{"compound": "CdI2", "system": "2D form", "method": "LDA+SOC", "calculated band gap [eV]": 2.00}
{"compound": "YAl2BN4", "space_group": "Pm", "system": "at the lattice parameters of ScAl2BN4", "method": "DFT (PBEsol)", "calculated band gap [eV]": 2.31}
{"compound": "Hf2ZrRuN4", "space_group": "Pmmm", "method": "revTPSS", "calculated band gap [eV]": 0.00}
{"compound": "MgCdZnO3", "space_group": "P3m1", "method": "TPSS", "calculated band gap [eV]": 1.27}
{"compound": "Pd5Al3", "space_group": "Pbam", "system": "under biaxial strain of +3% in the (010) plane, other dimensions fixed", "method": "DFT (PBEsol)", "calculated band gap [eV]": 0.00}
{"compound": "LaVZn2", "space_group": "P4/mmm", "method": "RPBE", "remark": "not the ground state", "calculated band gap [eV]": 0.00}
{"compound": "AlIn2GaN4", "space_group": "Cm", "system": "[010]–[100] shear strain: +2.25%", "method": "DFT (PBE)", "calculated band gap [eV]": 0.69}
{"compound": "Ag7Cd", "space_group": "Cmmm", "method": "DFT-LDA", "calculated band gap [eV]": 0.00}
{"compound": "Hf4Se3S5", "space_group": "Cm", "method": "PBE0@PBE", "calculated band gap [eV]": 2.09}
{"compound": "alpha-PbO2-type SnO2", "space_group": "Pbcn", "method": "HSEsol", "calculated band gap [eV]": 2.94, "experiment": "SnO2 (Pbcn): band gap 3.74 eV (film, optical transmission)"}
{"compound": "AuScZr2O6", "space_group": "Pmm2", "method": "GW (G0W0@PBE)", "calculated band gap [eV]": 2.69}
{"compound": "K2NiF4-type Ca2SiO4", "method": "r2SCAN meta-GGA", "calculated band gap [eV]": 4.88}